Computed values

We ran DFT (r2SCAN) on Hf3TaC4 [Pm-3m] and found that its calculated E_g is 0.00 eV.
When KScZr2O6 [Pmm2] (at 3 GPa) is calculated with DFT-PBEsol, the maximum distance from Zr to its first-shell neighbors is 2.093 Å and the relative volume variation is -3.207 %.
We ran GFN1-xTB (tight binding) on monoclinic W3MoS5Se3 [Pm] and found that its calculated minimum direct band gap is 1.556 eV.
We ran DFT-PBEsol on HfZr3Si4 [Pmma] and found that its D(E) averaged from about 0.4 eV below to about 0.4 eV above E_F is 0.498 states/eV per atom.
When rhombohedral ordered Ge0.25Si0.75 [R3m] is calculated with DFT-PBE (remark: without LO-TO splitting), the highest optical phonon frequency at Γ is 485 1/cm. In the lab, Ge0.25Si0.75 (diamond-type random alloy, Fd-3m) shows a highest zone-centre phonon of 502 cm⁻¹ (film, 300 K, Raman scattering).
When Pb5Se2Te3 [C2/m] (+1% biaxial strain in the (001) plane, other dimensions held) is calculated with DFT (r2SCAN) (remark: doubtful), the m_e* is 0.16 m_e.
We ran DFT-PBE on tetragonal SrZn2Sb2 [P-4m2] (remark: doubtful) and found that its D(E) averaged from about 0.2 eV below to about 0.2 eV above E_F is 0.374 states/eV per atom.
We ran DFT-PBEsol on monoclinic Na4SiCS6 [C2] (remark: doubtful) and found that its b lattice parameter is 6.512 Å.
When TiZrTe4 [P2/m] (-1.2% uniaxial strain along [010]) is calculated with rev-vdW-DF2, the volume is 28.0 A^3/atom.
We ran DFT-PBEsol on alpha-Ga2O3 [R-3c] (+3% biaxial strain in the (0001) plane) and found that its direction-averaged hole mass m_h (harmonic mean) is 1.601 m_e and its ⟨σ_∥⟩ (tension positive) is 12.78 GPa.
When orthorhombic PZT 50/50 [Amm2] (+2% uniaxial strain along [010]) is calculated with DFT (LDA), the calculated E_g is 2.12 eV.
We ran CHGNet 0.3.0 (machine-learned potential) on diamond (carbon) (+1% biaxial strain in the (001) plane) and found that its wavenumber of the lowest-lying optical phonon at the Brillouin zone centre (negative if imaginary) is 1006 1/cm.
When Sc2Ge2Te5 [P-3m1] is calculated with revTPSS, the calculated minimum direct band gap is 0.890 eV.
We ran DFT-PBEsol on NiAs-type iron telluride (started as Pnma) and found that its volume is 17.3 A^3/atom. In the lab, it shows a volume of 17.67 Å³/atom (diffraction).
When tetragonal Ca2AlTaO6 [I4/m] is calculated with RPBE, the direction-averaged hole mass m_h (harmonic mean) is 1.911 m_e.
We ran HSE06@PBE on GaAlN2 [P3m1] (-1.6% biaxial strain in the (10-10) plane) and found that its calculated minimum direct band gap is 4.009 eV.